Calculated properties

We ran DFT-LDA on Fe3Au (Pm-3m) (remark: doubtful) and found that its net magnetic moment μ is 1.92 Bohr magnetons per atom.
We ran DFT (PBEsol) on tetragonal FeMn7C2 (No. 123) (remark: doubtful) and found that its net magnetic moment μ is 0.14 Bohr magnetons per atom.
We ran r2SCAN meta-GGA on Cu2Sb-type diiron arsenide and found that its net magnetic moment μ is 1.72 Bohr magnetons per atom.
We ran LAK on trigonal Zr4Fe6AlSb (No. 164) (antiferromagnetic order between adjacent (0001) planes) and found that its net magnetic moment μ is 0.00 Bohr magnetons per atom.
When ZnMnS2 (R3m) is calculated with DFT-LDA (remark: not the ground state), the net magnetic moment μ is 1.24 Bohr magnetons per atom.
When trigonal V3ReS4Se4 (No. 156) (P = 4 GPa) is calculated with r²SCAN+rVV10, the net magnetic moment μ is 0.24 Bohr magnetons per atom.
We ran DFT-LDA on trigonal Ti2CrN3 (No. 164) and found that its net magnetic moment μ is 0.35 Bohr magnetons per atom.
We ran optB88-vdW on orthorhombic manganomanganic oxide (Mn3O4) (No. 43) (-2.4% axial strain in the [001] direction) and found that its net magnetic moment μ is 0.00 Bohr magnetons per atom. In the lab, unstrained Mn3O4 (body-centred tetragonal, I41/amd) shows a saturation moment per atom of 0.264 μB (0 K).
When PdFe (P4/mmm) (on the lattice of NiFe) is calculated with DFT (PBE), the net magnetic moment μ is 1.51 Bohr magnetons per atom. In experiments on unstrained Fe0.5Pd0.5 (alloy, Fm-3m), the saturation moment per atom is 1.586 μB.
When tetragonal CsMnBi (No. 129) is calculated with HSE06 hybrid DFT, the net magnetic moment μ is 0.00 Bohr magnetons per atom.
When monoclinic ordered MnPS1.5Se1.5 (No. 8) (-0.5% equibiaxial strain in (001)) is calculated with PBE0, the net magnetic moment μ is 0.00 Bohr magnetons per atom.
We ran DFT (PBE) on Fe2AsBr (P-6m2) (at 5 GPa) and found that its net magnetic moment μ is 0.95 Bohr magnetons per atom.